Calculated properties

crystal  space group  case  method  remark  result  experiment
trigonal Ga₅GeZn₂  P3m1  -  PBEsol  doubtful  density of states within about 0.2 eV of the Fermi level 0.358 states/eV per atom  -
hexagonal CaCu₅  P6/mmm  -  PBEsol  -  energy of formation -0.09 eV per atom  -
hexagonal BN₂Sb  P-6m2  -  rev-vdW-DF2  -  density of states within about 0.2 eV of the Fermi level 0.412 states/eV per atom  -
scheelite-type AsCeO₄  -  lattice parameters set to SmAsO₄ values  PBEsol  doubtful  density of states within about 0.4 eV of the Fermi level 0.753 states/eV per atom; spin polarisation near the Fermi level 87.89 %  -
orthorhombic CdSb  Pbca  (001) biaxial strain, ε = -1.5%  MACE-MPA-0+D3(BJ) (machine-learned potential)  -  energy relative to the unstrained cell 3.137 meV/atom; mean in-plane stress, positive in tension -1.165 GPa  -
triclinic O₁₀SrV₄  P-1  -  r2SCAN  -  largest spin moment on one atom 0.930 μB  -
Fe4Pd  R-3m  -  PBEsol  -  calculated band gap 0.00 eV  -
AgCu2Sn  Fm-3m  +4.5% biaxial strain in the (111) plane, other dimensions held  PBE  -  density of states within about 0.2 eV of the Fermi level 0.251 states/eV per atom; mean Fermi velocity 10.45 10⁵ m/s; energy relative to the unstrained cell 38.24 meV/atom; mean in-plane stress, positive in tension 7.499 GPa  -
ScTiN2  Pmmn  -1% uniaxial strain along [010]  PBE  -  longest distance from Sc to its first shell of neighbours 2.254 Å; mean transverse strain 0.192 %  -
monoclinic GeN₄Si₂  P2₁/m  (001) biaxial strain, ε = -1.5%  GFN1-xTB (tight binding)  -  mean electron mass 0.90 electron masses  -
antifluorite Li₂Te  -  6 GPa  r2SCAN  -  volume 19.6 Å³ per atom  Li2Te (Fm-3m) at ambient pressure: volume = 22.93 Å³/atom (diffraction)
CsCaClI2  P4/mmm  -  PBE  -  calculated smallest direct gap 4.179 eV  -
Cs2TlFeF6  Fm-3m  -  PBE+U  -  volume 20.6 Å³ per atom  -
monoclinic Mo₇N₈W  P2/m  (100) biaxial strain, ε = -0.5%  PBE  -  calculated band gap 0.00 eV  -
hexagonal ReS₄W  P-6m2  1 GPa  rev-vdW-DF2  -  lattice constant a 3.164 Å; lattice constant c 12.06 Å; density 7.913 g/cm³; mean distance to the nearest neighbour 2.409 Å; shortest distance from W to its first shell of neighbours 2.415 Å; longest distance from W to its first shell of neighbours 2.415 Å  -
GePb₃Se₄  -  atomically thin sheet  HSE06@PBE  -  calculated band gap 1.47 eV  -
Se₂W  -  atomically thin sheet  PBE+rVV10L  -  ionization potential 5.13 eV  -
WC-type NV  P-6m2  uniaxial ε_[1-100] = +3%, ε⊥ = 0  PBEsol  -  density of states within about 0.2 eV of the Fermi level 0.170 states/eV per atom; energy relative to the unstrained cell 14.54 meV/atom; uniaxial stress, positive in tension 18.42 GPa  -
hexagonal N₃Ta₂W  P-6m2  -  PET-OMat-S (machine-learned potential)  -  volume 10.8 Å³ per atom  -
CrCo3Tl2Se4  P-4m2  +3.6% shear strain between [110] and [001]  rev-vdW-DF2  doubtful  mean distance to the nearest neighbour 2.534 Å; shortest distance from Se to its first shell of neighbours 2.337 Å; longest distance from Se to its first shell of neighbours 2.394 Å  -
As2Br2ClI3  -  sheet  PBE  doubtful  ionization potential 6.45 eV  -
monoclinic Fe₂NiPdPt₂  Cm  -  PBEsol  -  density of states within about 0.2 eV of the Fermi level 0.895 states/eV per atom; spin polarisation near the Fermi level -49.39 %; largest spin moment on one atom 2.957 μB  -
S₄SnZr  -  atomically thin sheet  PBEsol  -  ionization potential 6.54 eV  -
orthorhombic Cd₂MgTe₃  Imm2  -  SCAN  -  hole mass (harmonic mean over directions) 0.278 m_e  -